| Compound | Space group | Case | Theory | Volume [Å³/atom] | measured |
|---|---|---|---|---|---|
| ordered Cd0.5Mg0.5S0.75Te0.25 | P3m1 | - | MACE-MPA-0 (machine-learned potential) | 27.0 | - |
| Nb5P6Ta | P-6 | - | MACE-MPA-0 (machine-learned potential) | 17.9 | - |
| ordered Mg0.25Cd0.25Zn0.5O | P3m1 | biaxially strained by +0.75% in the (11-20) plane | DFT (PBE) | 13.5 | - |
| SiGe | Pmma | - | GFN1-xTB (tight binding) | 23.1 | - |
| Na4CaCS | P-6m2 | - | DFT (PBEsol) | 21.5 | - |
| C2GePb2 | R3m | - | rev-vdW-DF2 | 19.8 | - |
| Mo2W5 | Fmmm | - | EAM (force field) | 15.8 | - |
| HfLi8O6 | R-3 | - | PET-OMat-S (machine-learned potential) | 9.0 | - |
| MoSe2TaTe2 | P-6m2 | biaxially strained by +2.4% in the (0001) plane | rev-vdW-DF2 | 24.3 | - |
| ordered Ga0.5Al0.5N | P3m1 | - | DFT-LDA | 10.7 | - |
| ordered GaP0.2As0.8 | Cm | - | GFN1-xTB (tight binding) | 23.7 | - |
| AsCa3O8P | R3m | - | MACE-MPA-0 (machine-learned potential) | 12.5 | - |
| ordered In0.75Ga0.25Se0.75S0.25 | P3m1 | biaxially strained by -1.5% in the (0001) plane | DFT-LDA | 25.9 | - |
| ordered Ba0.5Sr0.5FCl | R-3m | - | DFT (PBE) | 26.6 | - |
| yttrium fluoride | Pm-3m | input symmetry: R32, No. 155 | RPBE | 21.4 | YF3 (Pnma): volume = 11.95 Å³/atom (diffraction) |
| CsCl | Pm-3m | -4.5% biaxial strain in the (110) plane | MS2 | 33.3 | unstrained CsCl (Pm-3m): volume = 35.04 Å³/atom (diffraction) |